formula & space group & system & measured & theory & remark & result \\
\hline
omega-Zr & P6/mmm & - & a = 5.04, c = 3.132 Å (synchrotron X-ray diffraction), density 6.59 g/cm³ (ω) & DFT-PBEsol & - & lattice parameter a 4.968 Å; c-axis lattice parameter 3.103 Å; ρ$_{calc}$ 6.852 g/cm3; mean distance to the closest neighbouring atom 2.946 Å; minimum distance between any two atoms 2.868 Å \\
tetragonal NiIn$_{2}$ & I4/mcm & (1 0 1)-oriented surface, 10.3 Å film & - & DFT-PBEsol & - & work function 4.30 eV \\
alpha-GeTe & R3m & Ga$_{\mathrm{Ge}}$, 1 in 16 & - & DFT-PBE & doubtful: it includes the strain energy of another functional's geometry & substitution energy -0.03 eV \\
GaAl2PAs2 & P3m1 & - & - & PBE+D3(BJ) & - & calculated minimum direct band gap 1.442 eV \\
AlGaMgO4 & R3m & (11-20) surface, 6.3 Å film & - & DFT-PBEsol & - & calculated band-gap energy 2.57 eV \\
rhombohedral WSTe & R3m & ultrathin sheet, 1 layer & - & PBE+D3(BJ) & doubtful & valence band maximum below the vacuum level 5.74 eV \\
CdZnO2 & P3m1 & neutral Cd vacancy, 36-atom cell, from the pure elements & - & DFT-PBE & - & formation energy E$_{f}$ 4.53 eV \\
tetragonal Mo$_{2}$Co$_{2}$Ni & I4/mmm & - & - & DFT (LDA) & - & N(E) within ~0.2 eV of E$_{F}$ 1.222 states/eV per atom; spin polarization near the Fermi level -46.86 %; maximum local spin moment 0.890 μ_B \\
tetragonal ZnSb$_{2}$O$_{6}$ & P4$_{2}$/mnm & (0 0 1)-oriented surface, 9.3 Å film & - & PBE+D3(BJ) & doubtful: it includes the strain energy of another functional's geometry & surface energy γ 1.98 J m⁻² \\
Sr2SbVO6 & Fm-3m & - & - & DFT-r2SCAN & - & magnetic moment per atom 0.20 Bohr magnetons per atom \\
tetragonal Pb$_{8}$SeS$_{3}$Te$_{4}$ & I4/mmm & - & - & PET-MAD-S 1.6 (machine-learned potential) & - & formation energy -0.54 eV/atom \\
hexagonal GaS & - & ultrathin sheet, 1 layer & GaS (P63/mmc): ionisation energy 6.5 eV & optB88-vdW & - & valence band maximum below the vacuum level 6.39 eV \\